Simulation summary

Si2CGe (Cm), neutral germanium vacancy (V(Ge)) (site 2 of 3), 24-atom cell
functional: PBE+rVV10L
DOS near E_F (about ±0.4 eV): 0.149 states/eV per atom

delta-MoN (P63mc), Sb substituting for Mo (site 2 of 2), 1 in 16
functional: PBEsol
DOS near E_F (about ±0.4 eV): 0.476 states/eV per atom

NaCd3 (Fm-3m)
functional: PBE+D3+SOC
DOS near E_F (about ±0.4 eV): 0.321 states/eV per atom

GaAl5P6 (C2/m)
functional: PBE
DOS near E_F (about ±0.4 eV): 0.211 states/eV per atom

beta′-CuZn, substitutional iron impurity at the copper site (Fe(Cu)), 25% Fe
functional: optB86b-vdW
DOS near E_F (about ±0.4 eV): 0.337 states/eV per atom
spin polarisation near the Fermi level: 18.09 %
net spin magnetic moment per cell: 0.845 μ_B
largest atomic spin magnetic moment: 1.182 μ_B

B1 zirconium(IV) carbide
functional: PBEsol
DOS near E_F (about ±0.4 eV): 0.163 states/eV per atom
VRH shear modulus G: 170.3 GPa
aggregate Young's modulus Y (VRH): 412.2 GPa
C11: 496.5 GPa
C12: 107.5 GPa
C44: 155.8 GPa
measured: shear modulus 178 GPa (B1, 300 K), Young's modulus 406.7 GPa (cubic, ceramic, ASTM E1876 dynamic Young's modulus measurement), C11 472 GPa (cubic, single crystal, 298 K), C12 98.7 GPa (rock salt, single crystal), C44 160 GPa (roughly, at room temperature, from phonon dispersion curves)

WMoB (P3m1), neutral boron interstitial (B(i)), 27-atom cell
functional: PBEsol
DOS near E_F (about ±0.4 eV): 0.415 states/eV per atom

W2MoN3 (Amm2)
functional: r2SCAN
DOS near E_F (about ±0.4 eV): 0.524 states/eV per atom

WMo3C4 (Pmm2), neutral molybdenum vacancy (V(Mo)) (site 1 of 2), 32-atom cell
functional: revPBE
DOS near E_F (about ±0.4 eV): 0.318 states/eV per atom

Fe2PdCo3Ni3 (P31m)
functional: LDA
DOS near E_F (about ±0.4 eV): 1.216 states/eV per atom
spin polarisation near the Fermi level: -53.65 %
largest atomic spin magnetic moment: 2.500 μ_B

211 MAX phase vanadium aluminium carbide, substitutional zinc impurity at the aluminum site (Zn(Al)), 12.5% Zn
functional: r2SCAN
DOS near E_F (about ±0.4 eV): 0.531 states/eV per atom

Mn2Co2N (Cmmm), substitutional hydrogen impurity at the nitrogen site (H(N)), 1 in 5
functional: r2SCAN
DOS near E_F (about ±0.4 eV): 0.545 states/eV per atom
spin polarisation near the Fermi level: 0.05 %
net spin magnetic moment per cell: 40.28 μ_B
largest atomic spin magnetic moment: 2.609 μ_B

Mg10InAs (Amm2), substitutional cadmium impurity at the magnesium site (Cd(Mg)) (site 6 of 7), 3.33% Cd
functional: PBEsol
DOS near E_F (about ±0.4 eV): 0.391 states/eV per atom

Pt4Se5Te3 (P3m1)
functional: PBE
DOS near E_F (about ±0.4 eV): 0.330 states/eV per atom

MoReS2Te2 (Imm2), substitutional phosphorus impurity at the sulfur site (P(S)) (next to 2 Mo and 1 Re), 1 in 8
functional: r2SCAN
DOS near E_F (about ±0.4 eV): 0.451 states/eV per atom

Ta3Hf2C5 (I4/mmm)
functional: PBEsol+SOC
DOS near E_F (about ±0.4 eV): 0.285 states/eV per atom

HfTaSSe3 (Cm), substitutional antimony impurity at the sulfur site (Sb(S)), 25% Sb
functional: PBE+D3(BJ)
DOS near E_F (about ±0.4 eV): 0.368 states/eV per atom

Cu2TlTe2 (I4/mmm), substitutional nickel impurity at the copper site (Ni(Cu)), 25% Ni
functional: PBE
DOS near E_F (about ±0.4 eV): 0.447 states/eV per atom

Zr3Cu2Au2Pb2 (Amm2)
functional: PBEsol
DOS near E_F (about ±0.4 eV): 0.489 states/eV per atom

Nb2Cr2CN (P4mm), substitutional aluminum impurity at the chromium site (Al(Cr)) (next to 1 C), 1 in 8
functional: PBE
DOS near E_F (about ±0.4 eV): 0.535 states/eV per atom
spin polarisation near the Fermi level: -1.09 %
net spin magnetic moment per cell: 0.458 μ_B
largest atomic spin magnetic moment: 0.289 μ_B

Cu2Sb-type MnAlGe (P4/nmm), Mg substituting for Mn, 12.5% Mg
functional: PBE
DOS near E_F (about ±0.4 eV): 0.447 states/eV per atom
spin polarisation near the Fermi level: -13.13 %
net spin magnetic moment per cell: 14.07 μ_B
largest atomic spin magnetic moment: 2.149 μ_B

W7Mo (C2/m), Zr substituting for W (site 3 of 4), 1 in 21
functional: PBEsol
DOS near E_F (about ±0.4 eV): 0.469 states/eV per atom

Ni8GeSi3 (Pm)
functional: PBEsol
DOS near E_F (about ±0.4 eV): 0.436 states/eV per atom

CrAu7 (Fm-3m)
functional: LDA
DOS near E_F (about ±0.4 eV): 0.330 states/eV per atom
spin polarisation near the Fermi level: -0.17 %
largest atomic spin magnetic moment: 3.744 μ_B

Hf3Zr2N5 (C2/m), O substituting for N (site 2 of 3), 1 in 15
functional: PBEsol
DOS near E_F (about ±0.4 eV): 0.312 states/eV per atom

Y3Si2I (P-3m1), neutral silicon interstitial (Si(i)), 24-atom cell
functional: PBEsol
DOS near E_F (about ±0.4 eV): 0.351 states/eV per atom

YNb6Sn6 (P6/mmm), substitutional aluminum impurity at the tin site (Al(Sn)) (site 2 of 3), 4.17% Al
functional: LDA
DOS near E_F (about ±0.4 eV): 0.452 states/eV per atom

In4Sn3Pb (I-42m), Bi substituting for Pb, 1 in 4
functional: PBEsol
DOS near E_F (about ±0.4 eV): 0.522 states/eV per atom

LaCo3NiZn (P-6m2)
functional: PBE
DOS near E_F (about ±0.4 eV): 1.057 states/eV per atom
spin polarisation near the Fermi level: -56.36 %
largest atomic spin magnetic moment: 1.242 μ_B

CSi5 (P-6m2), neutral Si vacancy (site 4 of 5), 36-atom cell
functional: GFN1-xTB (tight binding)
DOS near E_F (about ±0.4 eV): 0.246 states/eV per atom

Si4GeC3 (P-43m), N substituting for Ge, 1 in 4
functional: PBE
DOS near E_F (about ±0.4 eV): 0.050 states/eV per atom

Y2PtZn (P4/mmm), substitutional gallium impurity at the zinc site (Ga(Zn)), 10% Ga
functional: PBE
DOS near E_F (about ±0.4 eV): 0.612 states/eV per atom